Simulation summary

When K4HgP2 (R-3m) is measured, a = 5.671 Å (single crystal, single-crystal X-ray diffraction). PBEsol gives K₄HgP₂ [R3̄m, rhombohedral] a lattice constant a of 5.609 Å, a lattice constant c of 26.90 Å, a density of 2.848 g/cm³, a mean distance to the nearest neighbour of 2.892 Å and a shortest distance between two atoms of 2.389 Å.

Experiment gives LaAs (Fm-3m) a = 6.137 Å (NaCl type). PBEsol gives rocksalt lanthanum arsenide [Fm3̄m, cubic] a lattice constant a of 6.111 Å.

PBEsol gives TiMoN [I41md] a lattice constant a of 4.190 Å and a lattice constant c of 8.083 Å.

PBE gives MgCuZn₄O₆ [P3m1, trigonal] a lattice constant a of 3.279 Å and a lattice constant c of 15.81 Å.

PBEsol gives TaW2C3 [P-6m2] a lattice constant a of 2.934 Å, a lattice constant c of 8.529 Å, a density of 15.27 g/cm³, a mean distance to the nearest neighbour of 2.194 Å and a shortest distance between two atoms of 2.175 Å.

PBEsol gives InGaAlP3 [P3m1] a lattice constant a of 3.952 Å and a lattice constant c of 9.724 Å.

PBE predicts that a substitutional Pb impurity at the Sb site in trigonal cesium antimony bromide (1 of 4 replaced) has a lattice constant a of 8.163 Å, a lattice constant c of 9.957 Å, a mean distance from the doped site to its 6 nearest neighbours of 2.966 Å and a change in volume per atom of 0.328 %.

PBE gives HfZrNb₂O₈ [P4̄m2, tetragonal] a lattice constant a of 3.586 Å and a lattice constant c of 10.32 Å.

Measurements on MnGe (P213) find a = 4.795 Å (B20 (FeSi type), X-ray powder diffraction). PBE predicts that manganese monogermanide [P2₁3, cubic] has a lattice constant a of 4.759 Å, a density of 7.862 g/cm³, a mean distance to the nearest neighbour of 2.420 Å and a shortest distance between two atoms of 2.420 Å.

r2SCAN gives MgCd3Zn2O6 [P3m1] a lattice constant a of 3.396 Å and a lattice constant c of 16.90 Å.

PBEsol predicts that HfTi₂N₃ [I4/mmm, tetragonal] has a lattice constant a of 3.058 Å and a lattice constant c of 12.98 Å.

Experiment gives SiC (P63mc) a = 3.08 Å (4H, may contain about 1 at% Al, X-ray diffraction). PBEsol gives 4H-silicon carbide a lattice constant a of 3.085 Å and a lattice constant c of 10.10 Å.